Computed values

compound; symmetry; system; method; remark; result; experimental value
Sc4Sb3Se; Pm-3m; -; BEEF-vdW; -; "density of electronic states g(E) within roughly 0.2 eV on either side of the Fermi level 0.336 states/eV per atom; Hill-averaged shear modulus G_H 38.70 GPa; Young's modulus E in the Hill approximation 96.80 GPa; stiffness matrix element C11 151.0 GPa; stiffness matrix element C12 21.56 GPa; stiffness matrix element C44 27.05 GPa"; -
Ti2As; P4/nmm; -; r²SCAN; -; density of electronic states g(E) within roughly 0.2 eV on either side of the Fermi level 0.712 states/eV per atom; -
HfMo2N; Cmmm; -; BLYP; -; "density of electronic states g(E) within roughly 0.2 eV on either side of the Fermi level 0.838 states/eV per atom; mean Fermi speed 3.325 10⁵ m/s"; -
ScPt2Ga; P4/mmm; -; LDA; -; "density of electronic states g(E) within roughly 0.2 eV on either side of the Fermi level 0.374 states/eV per atom; mean Fermi speed 6.395 10⁵ m/s"; -
NiAs-type PtSn; -; -; PBEsol; -; "density of electronic states g(E) within roughly 0.2 eV on either side of the Fermi level 0.366 states/eV per atom; mean Fermi speed 9.685 10⁵ m/s; ħω_p (directional average) 7.291 eV; ħω_p,ab 7.948 eV; ω_p ∥ c 5.754 eV; (ρλ)_avg over directions 10.14 10⁻¹⁶ Ω m²"; -
TaMoVCrC2; P4mm; -; LAK; -; density of electronic states g(E) within roughly 0.2 eV on either side of the Fermi level 0.531 states/eV per atom; -
Ta8MnMo; P-1; -; PBEsol; -; density of electronic states g(E) within roughly 0.2 eV on either side of the Fermi level 0.917 states/eV per atom; -
MgPd5; Cmmm; -; vdW-DF-cx; -; density of electronic states g(E) within roughly 0.2 eV on either side of the Fermi level 1.022 states/eV per atom; -
CaYCuAl; F-43m; -; HSEsol; -; "density of electronic states g(E) within roughly 0.2 eV on either side of the Fermi level 0.467 states/eV per atom; mean Fermi speed 5.882 10⁵ m/s; Hill-averaged shear modulus G_H 29.08 GPa; Young's modulus E in the Hill approximation 74.25 GPa; stiffness matrix element C11 74.21 GPa; stiffness matrix element C12 45.96 GPa"; -
Mn2OSe; P3m1; external pressure of 1 GPa; HSE06; -; "density of electronic states g(E) within roughly 0.2 eV on either side of the Fermi level 0.032 states/eV per atom; spin polarization near the Fermi level 98.79 %; maximum atom-resolved spin moment 4.471 μB"; -
NbW2S4Te2; Cm; external pressure of 3 GPa; r2SCAN+D3(BJ); -; density of electronic states g(E) within roughly 0.2 eV on either side of the Fermi level 0.374 states/eV per atom; -
fluorite-type nickel disilicide; -; +2% (001) biaxial strain; r²SCAN; -; "density of electronic states g(E) within roughly 0.2 eV on either side of the Fermi level 0.273 states/eV per atom; mean Fermi speed 6.616 10⁵ m/s; ħω_p (directional average) 5.423 eV; ħω_p,ab 5.559 eV; ω_p ∥ c 5.141 eV; (ρλ)_avg over directions 13.83 10⁻¹⁶ Ω m²"; "unstrained NiSi2 (Fm-3m): plasma energy 4.6 eV (Drude fit to optical constants); unstrained NiSi2 (Fm-3m): plasma energy 4.6 eV"
B2 PdCu; Pm-3m; external pressure of 8 GPa; LDA; -; "density of electronic states g(E) within roughly 0.2 eV on either side of the Fermi level 0.948 states/eV per atom; mean Fermi speed 3.234 10⁵ m/s"; -
Ba2CaRuO6; I4/m; -; LDA; not the ground state; "density of electronic states g(E) within roughly 0.2 eV on either side of the Fermi level 0.632 states/eV per atom; spin polarization near the Fermi level 50.66 %; maximum atom-resolved spin moment 0.898 μB"; -
NiTe5; Cmmm; at 1.5 GPa; r2SCAN-L; -; density of electronic states g(E) within roughly 0.2 eV on either side of the Fermi level 0.444 states/eV per atom; -
Ta2PtGa3; R-3m; -; r²SCAN; -; density of electronic states g(E) within roughly 0.2 eV on either side of the Fermi level 0.359 states/eV per atom; -